First-principles data

r²SCAN+SOC gives Cs2 P2 S7 Y1 [C2] a r2SCAN band gap with spin-orbit coupling of 2.59 eV.
r²SCAN+SOC predicts that Bi2 Ca2 O1 Sr2 [I4/mmm] has a r2SCAN band gap with spin-orbit coupling of 0.61 eV.
r²SCAN+SOC predicts that Cs2 In1 Li1 P2 [Ibam] has a r2SCAN band gap with spin-orbit coupling of 1.50 eV.
r²SCAN+SOC predicts that C15H6BrF4N [P-1] has a r2SCAN band gap with spin-orbit coupling of 2.27 eV.
r²SCAN+SOC gives Ac2 N6 Sr3 U1 [C2/m] a r2SCAN band gap with spin-orbit coupling of 1.14 eV.
r²SCAN+SOC gives Br8 Ca3 Mg1 [R-3m] a r2SCAN band gap with spin-orbit coupling of 4.50 eV.
r²SCAN+SOC predicts that As2 Ba1 S4 [P1] has a r2SCAN band gap with spin-orbit coupling of 2.16 eV.
r²SCAN+SOC gives C-type indium metaphosphate [Cc] a r2SCAN band gap with spin-orbit coupling of 5.45 eV. Measurements on InP3O9 (phase not stated) find a band gap of 5.6 eV.
r²SCAN+SOC gives Ba3 O4 Sn1 [Pmn2_1] a r2SCAN band gap with spin-orbit coupling of 2.31 eV.
r²SCAN+SOC gives Br8 Cd1 Cs3 Na3 [R-3m] a r2SCAN band gap with spin-orbit coupling of 3.80 eV.
r²SCAN+SOC gives Po3 Rb3 Se1 Ta1 [R3m] a r2SCAN band gap with spin-orbit coupling of 1.06 eV.
r²SCAN+SOC gives C14H14N4S2 [P21/c] a r2SCAN band gap with spin-orbit coupling of 1.89 eV.
r²SCAN+SOC gives In1 O3 Tl1 [R-3] a r2SCAN band gap with spin-orbit coupling of 0.37 eV.
r²SCAN+SOC predicts that Ac2 Ba1 O5 Zn1 [I4/mcm] has a r2SCAN band gap with spin-orbit coupling of 3.86 eV.
r²SCAN+SOC predicts that MoO2(HPO4)·H2O [P2_1/m] has a r2SCAN band gap with spin-orbit coupling of 3.49 eV.
r²SCAN+SOC predicts that YClF2 [Cmcm] has a r2SCAN band gap with spin-orbit coupling of 5.58 eV.
r²SCAN+SOC predicts that MoSeS [P-3m1] has a r2SCAN band gap with spin-orbit coupling of 0.84 eV. In the lab, MoSeS (P3m1) shows a band gap of 1.96 eV (film, 1 layer, 13 K, scanning tunnelling spectroscopy).
r²SCAN+SOC gives Na2Cr2O7 (sodium bichromate) [P-1] a r2SCAN band gap with spin-orbit coupling of 2.81 eV.
r²SCAN+SOC predicts that Ac3 Ga5 O14 Sn1 [P321] has a r2SCAN band gap with spin-orbit coupling of 3.78 eV.
r²SCAN+SOC predicts that Cu1 K4 Na1 O2 Se1 [P4/mmm] has a r2SCAN band gap with spin-orbit coupling of 1.43 eV.
r²SCAN+SOC predicts that Br2 Cs2 I1 Tl1 [I4/mmm] has a r2SCAN band gap with spin-orbit coupling of 2.75 eV.
r²SCAN+SOC predicts that Li4NCl [R-3m] has a r2SCAN band gap with spin-orbit coupling of 2.26 eV.
r²SCAN+SOC predicts that C12H12CrO6 [R3] has a r2SCAN band gap with spin-orbit coupling of 3.54 eV.
r²SCAN+SOC gives Li2PdH4 [I4/mmm] a r2SCAN band gap with spin-orbit coupling of 1.64 eV.